BeTe (F-43m) by hybrid DFT (HSE06) → length of lattice vector a 5.634 angstrom; vs measured: a = 5.627 Å (zincblende)
FeB-type PtY by DFT (r2SCAN) → length of lattice vector a 7.068 angstrom, cell parameter along the b axis 4.498 angstrom, unit-cell parameter c 5.551 angstrom